{"formula": "trigonal ReWS2Te2", "sg": "P3m1, no. 156", "xc": "DFT (LDA)", "DOS within ~0.2 eV of EF [states/eV per atom]": 0.437}
{"formula": "tetragonal ordered SrHf0.5Ti0.5O3", "sg": "P4/mmm, no. 123", "xc": "DFT-PBE", "cell volume per atom [A^3/atom]": 13.3}
{"formula": "tetragonal Cu2LiP2", "sg": "I4/mmm, no. 139", "case": "-1.2% strain applied along the [001] axis", "xc": "PET-OMat-S (machine-learned potential)", "cell volume per atom [A^3/atom]": 14.3, "experimental value": "unstrained Cu2LiP2 (I4/mmm): volume = 14.43 Å³/atom (diffraction)"}
{"formula": "orthorhombic ordered Ga0.75Al0.25P0.5Sb0.5", "sg": "Amm2, no. 38", "xc": "PET-MAD-S 1.6 (machine-learned potential)", "remark": "without LO-TO splitting", "ω_max(Γ) [cm^-1]": 383}
{"formula": "C (carbon)", "case": "two-dimensional crystal", "xc": "DFT-r2SCAN", "remark": "doubtful", "vacuum work function [eV]": 4.27}
{"formula": "orthorhombic Sn2Cu3Ag3", "sg": "Pmm2, no. 25", "case": "biaxially strained by -2% in the (001) plane", "xc": "DFT-r2SCAN", "unit cell dimension a [angstrom]": 4.422, "cell parameter along the b axis [angstrom]": 5.771, "unit-cell parameter c [angstrom]": 5.140, "ρ_calc [g cm⁻³]": 9.517, "mean nearest-neighbor separation [angstrom]": 2.743, "minimum distance from Sn to its nearest neighbors [angstrom]": 2.745}
{"formula": "triclinic ordered Mg0.5Zn0.5S0.5Se0.25Te0.25", "sg": "P1, no. 1", "case": "biaxially strained by -3% in the (001) plane", "xc": "PET-OMat-S (machine-learned potential)", "strain-induced change in total energy [meV/atom]": 11.00, "⟨σ∥⟩ (tension positive) [GPa]": -2.293}
{"formula": "orthorhombic NbTaO5", "sg": "Pmm2, no. 25", "xc": "PBE0@PBE", "calculated band gap Eg [eV]": 4.56}
{"formula": "GeGa4Te7", "sg": "P-3m1", "xc": "r2SCAN+rVV10", "cell volume per atom [A^3/atom]": 27.2}
{"formula": "cubic Cs2GeF6 (cesium hexafluorogermanate)", "sg": "Fm-3m, no. 225", "xc": "PBE+D3(BJ)", "ΔHf [eV/atom]": -2.80}
{"formula": "nitratine (sodium nitrate)", "case": "+1.5% equibiaxial strain in (11-20), other strain components zero", "xc": "PET-OMAD-S (machine-learned potential)", "strain-induced change in total energy [meV/atom]": 0.988, "⟨σ∥⟩ (tension positive) [GPa]": 0.799}
{"formula": "rocksalt indium monotelluride", "case": "under an applied pressure of 1 GPa", "xc": "LAK", "DOS within ~0.2 eV of EF [states/eV per atom]": 0.498}
{"formula": "ordered inverse spinel magnesium orthotitanate", "case": "biaxially strained by -4.5% in the (001) plane", "xc": "PET-OMat-S (machine-learned potential)", "strain-induced change in total energy [meV/atom]": 29.33, "⟨σ∥⟩ (tension positive) [GPa]": -10.01}
{"formula": "hexagonal BiInNi4", "sg": "P-6m2, no. 187", "xc": "DFT-PBEsol", "calculated band gap Eg [eV]": 0.00}
{"formula": "orthorhombic NbVO4", "sg": "Cmmm, no. 65", "case": "+3% equibiaxial strain in (010), other strain components zero", "xc": "DFT-PBEsol", "net spin moment [μ_B/atom]": 0.32}
{"formula": "rhombohedral ordered Mg3P0.5As1.5", "sg": "R-3m, no. 166", "xc": "DFT (LDA)", "cell volume per atom [A^3/atom]": 22.1}
{"formula": "tetragonal LiBSiS4", "sg": "I-4, no. 82", "xc": "PBE0@PBE", "calculated minimum vertical band gap [eV]": 4.664}
{"formula": "cubic ordered Ba0.5Sr0.5Hf0.5Ti0.5O3", "sg": "F-43m, no. 216", "xc": "SCAN", "electron band mass [m0]": 0.67}
{"formula": "C54 titanium disilicide", "xc": "DFT (LDA)", "cell volume per atom [A^3/atom]": 13.5, "experimental value": "volume = 14.14 Å³/atom (diffraction)"}
{"formula": "orthorhombic Ta3ZrSi2", "sg": "Pmc21, no. 26", "case": "biaxially strained by -1.5% in the (001) plane", "xc": "DFT-r2SCAN", "DOS within ~0.4 eV of EF [states/eV per atom]": 0.532}
{"formula": "rhombohedral AlBN2", "sg": "R3m, no. 160", "xc": "DFT-PBEsol", "remark": "without LO-TO splitting", "ω_max(Γ) [cm^-1]": 1022}
{"formula": "SnGe3S2Se2", "sg": "Pm", "case": "+0.8% biaxial strain in the (001) plane", "xc": "rev-vdW-DF2", "distance from tin to the furthest atom in its first coordination sphere [angstrom]": 2.765, "out-of-plane strain normal to (001) [%]": -0.430}
{"formula": "tetragonal PdPtCo2", "sg": "P4/mmm, no. 123", "xc": "EAM (force field)", "cell volume per atom [A^3/atom]": 13.0}
{"formula": "tetragonal SnIn2Ag2Sb", "sg": "P-4m2, no. 115", "xc": "DFT-PBEsol", "ρ_calc [g cm⁻³]": 7.767, "mean nearest-neighbor separation [angstrom]": 2.872, "unit cell dimension a [angstrom]": 4.707, "unit-cell parameter c [angstrom]": 6.618, "average of the 8 shortest interatomic distances from the Ag site [angstrom]": 2.877}